Computed values

## ZnMgO₂ (110) [No. 123], film thickness 8.5 Å
PBE+D3 results
calculated band gap Eg: 1.29 eV
observed: ZnMgO2 (alloy, P63mc): band gap = 4.5 eV (film)

## Ga₄PAsSb₂ [No. 8]
HSE06@PBE results
calculated direct band gap: 0.901 eV

## AlGaMgO₄ [No. 74]
HSE06 results
calculated largest gap near EF: 5.462 eV
calculated HOMO-LUMO gap: 5.462 eV

## frohbergite (FeTe₂), (110) face, film thickness 11.9 Å
PBE results
remark: doubtful
vacuum work function: 4.74 eV

## Sb₂Te₃ [No. 166], two-dimensional crystal, 3-layer slab
LDA results
IP: 4.88 eV

## MnNa₄K₂Cl₈ [No. 139]
HSE06 results
magnetic moment: 0.33 Bohr magnetons per atom

## MoSnS₄ [No. 8]
PBE+D3(BJ) results
ΔEf: -0.47 eV per atom

## TiN (001), film thickness 10.6 Å
PBE results
vacuum work function: 2.88 eV
observed: TiN (Fm-3m): work function = 4.6 eV

## Sb2SeSTe [P2/m], Pb substituting for Sb (next to 2 S, 1 Se and 3 Te), 1 in 16
r²SCAN+rVV10 results
remark: doubtful: it includes the strain energy of another functional's geometry
ΔE_sub: -0.59 eV

## Ge2SiN4 [P21/m]
GLLB-SC results
calculated largest gap near EF: 4.477 eV
calculated HOMO-LUMO gap: 4.477 eV

## CoMoTa₂ [No. 225]
PBE results
Debye temperature from elastic wave velocities: 346.2 K

## InLiO₂ [No. 129], +1.5% biaxial strain in the (001) plane, indexed on the ordered cell
PBE+D3(BJ) results
a-axis lattice constant: 3.374 Å
lattice constant c: 8.285 Å